At the DFT-PBE level, a neutral Si vacancy defect (3-fold site) in Si2CGe (space group P63mc) (32-atom simulation cell, with respect to the elemental phases) (remark: doubtful: it includes the strain energy of another functional's geometry) shows a formation energy of -1.02 eV.
According to r²SCAN+D3(BJ), SnGeSiN4 (space group P21/m) (remark: without LO-TO splitting) has a highest zone-center phonon of 993 cm⁻¹.
At the DFT-r2SCAN level, pyrite-type PdSe2 (remark: doubtful: it includes the strain energy of another functional's geometry) shows a formation energy of -0.29 eV per atom.
At the SevenNet-l3i5 (machine-learned potential) level, neutral interstitial N in C54 TiSi2 (biaxially strained by +2.4% in the (001) plane, supercell of 36 atoms, silicon-rich) shows a formation energy of 0.77 eV.
According to optB88-vdW, the (11-20) surface plane of TlBiSeTe (space group R3m) (6.6 Å thick) (remark: doubtful: it includes the strain energy of another functional's geometry) has a surface energy of 0.57 J/m².
At the HSEsol level, the (11-20) surface plane of Sc2InAlN4 (space group P3m1) (3.5 Å thick) shows a theoretical smallest direct gap of 2.778 eV.
According to DFT-PBEsol, Ba2GeSe2S2 (space group P21/m) has an electron effective mass of 0.52 electron masses.
At the r²SCAN+SOC level, a substitutional Pb impurity at the Na site in NaCu2 (space group Fd-3m) (substituted fraction x = 1/8) (remark: doubtful: it includes the strain energy of another functional's geometry) shows a substitution energy of -0.17 eV.
According to DFT-PBE, a (001) film of TiC (about 13 Å thick, with Zr for the outermost Ti) has a work function of 3.56 eV.
According to DFT-r2SCAN, Zr2Ti2NbN5 (space group Immm) has a density of states within about 0.2 eV of the Fermi level of 0.391 states/eV per atom.
According to DFT-PBEsol, a substitutional In impurity at the Sn site in SnSi5 (space group I-4m2) (substituted fraction x = 1/5) has a lattice constant a of 3.938 Å, a lattice constant c of 17.13 Å, a mean distance from the doped site to its 4 nearest neighbours of 2.540 Å and a change in volume per atom of -0.117 %.
According to DFT-PBEsol, CdAuP3 (space group C2/m) (remark: doubtful: the cell and its end members may not have kept one structure) has an energy of mixing from Au2P3 and Cd2P3 in the C2/m structure of -33.86 meV/atom.
At the DFT-PBEsol level, TiNbO4 (space group Pnc2) shows a volume of 10.9 Å³ per atom.
According to DFT (LDA), AlIn5Ga2Te3Se5 (space group Pm) (remark: doubtful: the gap is so narrow that the bands may be inverted) has an electron effective mass of 0.07 electron masses.
At the PBE+D3(BJ) level, the (001) surface plane of rock-salt BaS (12.9 Å thick) shows a theoretical band gap of 2.06 eV. Experimentally, bulk BaS (rock salt, Fm-3m) has a band gap of 3.8 eV (indirect).
At the DFT-r2SCAN level, Ta2NbCN2 (space group Amm2) shows a density of states within about 0.2 eV of the Fermi level of 0.218 states/eV per atom.
According to DFT-PBE, the (10-10) surface plane of ZrN (space group P63/mmc) (10.9 Å thick) has a work function of 3.21 eV. When ZrN (Fm-3m) is measured, the work function is 3.9 eV.
According to DFT-r2SCAN, the (111) surface plane of diamond-cubic Ge (film thickness: 9.8 Å, termination: H) has an electron affinity of 3.83 eV.
According to DFT (LDA), SnGe (space group R-3m) has a volume of 27.2 Å³ per atom.
At the DFT-PBEsol level, La4AlGa3O12 (space group R-3) (remark: doubtful) shows an electron effective mass of 0.56 electron masses.
According to LAK, a 2D form of WMoTeS3 (remark: doubtful: it includes the strain energy of another functional's geometry) has an energy of mixing from WMoTe4 and WMoS4 as such sheets of 32.20 meV/atom.
At the DFT-PBE level, the (110) surface of rock-salt TiN (space group Fm-3m) (9.0 Å film) shows a surface energy of 2.59 J/m².
At the HSE06@PBE level, the (001) surface plane of gamma-LiAlO2 (7.9 Å thick) shows an ionization energy of 7.63 eV.
At the PBE+D3 level, the (10-10) surface plane of MgZnO2 (space group R-3m) (5.3 Å thick) (remark: doubtful: it includes the strain energy of another functional's geometry) shows a surface energy of 1.87 J/m².
According to PET-OMat-S (machine-learned potential), PdNiSi2 (space group P21/m) has a volume of 13.6 Å³ per atom.
According to DFT (LDA), a neutral Te-on-Sb antisite (next to 1 Se and 5 Te) in Bi2Sb2SeTe5 (space group P1) (30-atom cell, from the pure elements) has a formation energy of 0.83 eV.
According to DFT-PBE, the (010) surface plane of YNbO4 (space group Imm2) (9.9 Å thick) has a theoretical band gap of 3.44 eV. In experiments on YNbO4 (C2/c), the optical gap is 4.4 eV (at an unstated temperature, from Tauc plots of transmittance, on a single crystal).
At the DFT-PBEsol level, a neutral Sb vacancy defect in Al3SbAs2 (space group P3m1) (24-atom supercell) shows a mean outward shift of the defect site's first shell of neighbours of -0.246 Å and a largest shift of a host atom of 0.450 Å.
According to DFT-PBEsol, Cu2NF (space group P-4m2) has a bulk modulus of 118 GPa.
According to DFT (LDA), the (010) surface plane of Ga3Al2P5 (space group Cm) (3.8 Å thick) has an ionization energy of 5.91 eV.
According to SevenNet-0+D3(BJ) (machine-learned potential), a 2D form of MoW3S8 (space group R3m) (layer count 2) has a cleavage energy of 0.54 J/m².
According to DFT (LDA), a sheet of 1T-PtS2 (space group P-3m1) (4 layers) has an electron affinity of 5.23 eV.